Simulation summary

Compound, Symmetry, Functional, Remark, Result, experiment
Fe2CrS4, Imma, r2SCAN, -, largest site-resolved magnetic moment 3.31 μ_B; volume magnetization μ0M 0.24 T; absolute value of the spin polarization at EF 28 %; energy of the lowest non-ferromagnetic order relative to the ferromagnetic state -196 meV per magnetic atom, -
NiTa3S6, P6322, r2SCANh, -, largest site-resolved magnetic moment 1.39 μ_B; volume magnetization μ0M 0.09 T; energy of the lowest non-ferromagnetic order relative to the ferromagnetic state 18 meV per magnetic atom, -
orthorhombic Co2AsO6, "Pnnm, orthorhombic", r2SCAN+U, -, largest site-resolved magnetic moment 0.15 μ_B; volume magnetization μ0M 0.14 T; absolute value of the spin polarization at EF 100 %; energy of the lowest non-ferromagnetic order relative to the ferromagnetic state 14 meV per magnetic atom, -
tetragonal TiCuLa2O6, "P4/mmm, tetragonal", r2SCAN+U, -, largest site-resolved magnetic moment 0.48 μ_B; volume magnetization μ0M 0.00 T; energy of the lowest non-ferromagnetic order relative to the ferromagnetic state -77 meV per magnetic atom, -
Ni2CuAl, Fm-3m, r2SCAN, -, largest site-resolved magnetic moment 0.17 μ_B; volume magnetization μ0M 0.08 T; absolute value of the spin polarization at EF 12 %; energy of the lowest non-ferromagnetic order relative to the ferromagnetic state 1 meV per magnetic atom, -
tetragonal Mn2CoAgSe4, "I-4, tetragonal", r2SCAN, -, largest site-resolved magnetic moment 4.15 μ_B; volume magnetization μ0M 0.37 T; absolute value of the spin polarization at EF 100 %; energy of the lowest non-ferromagnetic order relative to the ferromagnetic state -94 meV per magnetic atom, -
orthorhombic UPS, "Imma, orthorhombic", r2SCAN, the magnetic order is undecided, largest site-resolved magnetic moment 2.34 μ_B; volume magnetization μ0M 0.50 T; absolute value of the spin polarization at EF 76 %; energy of the lowest non-ferromagnetic order relative to the ferromagnetic state 2 meV per magnetic atom, "UPS (P4/nmm): saturation moment per atom 0.3467 μB (5 K, spontaneous moment from easy-axis magnetisation); UPS (ZrSiS type, P4/nmm): ordered moment 1.6 μB (for U)"
tetragonal V4UP2, "P4_2/mnm, tetragonal", r2SCAN, -, largest site-resolved magnetic moment 1.77 μ_B; volume magnetization μ0M 0.00 T; absolute value of the spin polarization at EF 0.0 %; energy of the lowest non-ferromagnetic order relative to the ferromagnetic state -14 meV per magnetic atom, -